Simulation summary

Calculations on Ba$_{6}$SiGeO$_{10}$ (space group I$\bar{4}$2m) (-0.5% biaxial strain in the (110) plane) with r²SCAN yield a computed band gap of 3.92 eV.
Calculations on a two-dimensional (2D) nanosheet of ZrAsBr (-1.2% uniaxial strain in its plane, at right angles to a shortest lattice vector) with PBE0@PBE (remark: doubtful) yield an electron affinity χ of 2.79 eV.
Calculations on zinc blende indium(III) nitride (-1.5% uniaxial strain along [110]) with GFN1-xTB (tight binding) yield a frequency of the lowest Γ-point optical mode (negative values denote imaginary frequencies) of 426.1 cm⁻¹.
With GFN1-xTB (tight binding), we obtain for hcp copper (-2% biaxial strain in the (0001) plane) an elastic strain energy of 4.023 meV/atom and a mean in-plane stress σ$_{∥}$ (positive = tensile) of -2.579 GPa.
Calculations on Ba$_{2}$TiSnO$_{6}$ (space group P4/mmm) (+4.5% biaxial strain in the (001) plane) with GGA-PBE yield a unit-cell parameter a of 4.305 Å, a unit-cell parameter c of 7.983 Å, a crystallographic density D$_{x}$ of 6.031 g cm⁻³, an average nearest-neighbor distance ⟨d$_{NN}$⟩ of 2.222 Å, a shortest Ba nearest-neighbour distance of 2.893 Å and a distance from barium to the furthest atom in its first coordination sphere of 3.044 Å.
With MACE-MPA-0+D3(BJ) (machine-learned potential), we obtain for HfSSe (space group P3m1) a cell volume per atom of 22.7 Å3/atom.
Calculations on Mn$_{2}$PtPdNi$_{4}$ (space group Pmmm) with LDA (remark: doubtful: it includes the strain energy of another functional's geometry) yield a ΔH$_{f}$ of -0.07 eV/atom.
Calculations on WMoTe$_{4}$ (space group Cm) with GGA-PBE yield a computed minimum direct energy gap of 0.983 eV.
With LDA, we obtain for WC-type niobium mononitride a cell volume per atom of 10.5 Å3/atom. Experiment gives NbN (P-6m2) a volume of 10.44 Å³/atom (diffraction).
Calculations on Ca2TiCrO6 (space group P4/mmm) with GGA-PBEsol yield a density of electronic states g(E) within roughly 0.2 eV on either side of the Fermi level of 0.262 states/eV per atom, a spin polarization around the Fermi energy of 99.73 % and a highest spin moment of any atom of 1.778 Bohr magnetons.
With LDA, we obtain for diopside (calcium magnesium disilicate) (-2% biaxial strain in the (001) plane) a cell volume per atom of 10.3 Å3/atom. In experiments on unstrained CaMgSi2O6 (C2/c), the volume is 10.93 Å³/atom (10 K, diffraction).
Calculations on Al$_{8}$P$_{3}$As$_{5}$ (space group Pm) (-2.4% uniaxial strain along [001]) with GGA-PBEsol yield a hole effective mass (harmonic mean over directions) of 0.282 m_0, an elastic strain energy of 5.161 meV/atom and a uniaxial stress (tension positive) of -3.086 GPa.
Calculations on sodium niobium oxide (space group R3m) (-1.5% biaxial strain in the (0001) plane) with GW (G0W0 from PBE) yield a computed band gap of 3.83 eV. Experiment gives unstrained NaNbO3 (Pbcm) a band gap of 3.4 eV (approximate typical value).
Calculations on TiNiSi$_{4}$ (space group R$\bar{3}$m) (+1% uniaxial strain along [11-20]) with GGA-PBEsol yield a density of electronic states g(E) within roughly 0.2 eV on either side of the Fermi level of 0.344 states/eV per atom, an elastic strain energy of 0.721 meV/atom and a uniaxial stress (tension positive) of 1.550 GPa.
With BLYP, we obtain for NaSn$_{2}$As$_{2}$ (space group R$\bar{3}$m) (+1% biaxial strain in the (0001) plane, other dimensions held) a density of electronic states g(E) within roughly 0.2 eV on either side of the Fermi level of 0.382 states/eV per atom, an elastic strain energy of 1.425 meV/atom and a mean in-plane stress σ$_{∥}$ (positive = tensile) of 0.765 GPa.
Calculations on Ba$_{2}$InSbO$_{6}$ (space group R$\bar{3}$) (on the lattice of Ba2BiSbO6) with HSE06@PBE yield a computed minimum direct energy gap of 1.208 eV.
With PBE+U, we obtain for ErGdIr$_{2}$Ge$_{4}$ (space group Immm) a ΔH$_{f}$ of -0.77 eV/atom.
Calculations on NaSnP (space group P6$_{3}$mc) with r2SCAN+D3(BJ) yield a bulk modulus of 37 GPa.
With GGA-PBEsol, we obtain for InAlO$_{3}$ (space group R3) (+0.75% biaxial strain in the (0001) plane) (remark: doubtful) a hole effective mass (harmonic mean over directions) of 2.748 m_0.
Calculations on rutile TiO2 (space group P42/mnm) with LAK yield a computed minimum direct energy gap of 2.263 eV. Measurements on TiO2 (P42/mnm) find a smallest direct gap of 3.2 eV (rutile).
With RPBE, we obtain for Ta$_{3}$CN$_{2}$ (space group Amm2) (-2.4% biaxial strain in the (001) plane) a density of electronic states g(E) within roughly 0.2 eV on either side of the Fermi level of 0.207 states/eV per atom.
With SevenNet-l3i5 (machine-learned potential), we obtain for Pb$_{3}$HfTi$_{2}$O$_{9}$ (space group Pmm2) a cell volume per atom of 13.9 Å3/atom.
Calculations on CaF2-type cobalt disilicide (-3% biaxial strain in the (001) plane) with SevenNet-0 (machine-learned potential) yield an elastic strain energy of 2.341 meV/atom and a mean in-plane stress σ$_{∥}$ (positive = tensile) of -1.103 GPa.
With GGA-PBE, we obtain for GaAl$_{2}$Sb$_{2}$As (space group Imm2) a hole effective mass (harmonic mean over directions) of 0.103 m_0, a Hill-averaged shear modulus G$_{H}$ of 31.71 GPa and a Hill Young's modulus E$_{H}$ of 79.09 GPa.
Calculations on Cs$_{2}$PbSe$_{3}$ (space group Cmcm) with GGA-PBEsol yield a ΔH$_{f}$ of -0.71 eV/atom.
With GGA-PBE, we obtain for Cu2CoSiS4 (space group I-42m) (remark: not the ground state) a cell volume per atom of 17.8 Å3/atom. In the lab, it shows a volume of 17.87 Å³/atom (diffraction).
Calculations on MgCdZn$_{2}$O$_{4}$ (space group P1) with PBE+D3(BJ) (remark: doubtful: it includes the strain energy of another functional's geometry) yield a ΔH$_{f}$ of -1.59 eV/atom.
Calculations on B$_{4}$N$_{3}$Sb (space group Imm2) with PBE+D3 (remark: doubtful: it includes the strain energy of another functional's geometry) yield a ΔH$_{f}$ of 0.15 eV/atom.
With GLLB-SC, we obtain for bismuth trioxide (space group Fdd2) (-1% biaxial strain in the (010) plane) a computed band gap of 3.02 eV. Experimentally, unstrained Bi2O3 (α, monoclinic, P21/c) has a band gap of 2.85 eV.
With LDA, we obtain for VSnS$_{4}$ (space group P3m1) (on the lattice of VSnSe4) a net magnetic moment μ of 0.17 Bohr magnetons per atom.
With GGA-PBE, we obtain for Ni$_{3}$Bi$_{4}$ (space group C2/m) a density of electronic states g(E) within roughly 0.2 eV on either side of the Fermi level of 0.494 states/eV per atom.
With PET-OMAD-S+D3(BJ) (machine-learned potential), we obtain for Al$_{2}$AsSb (space group P$\bar{4}$m2) a bulk modulus of 62 GPa.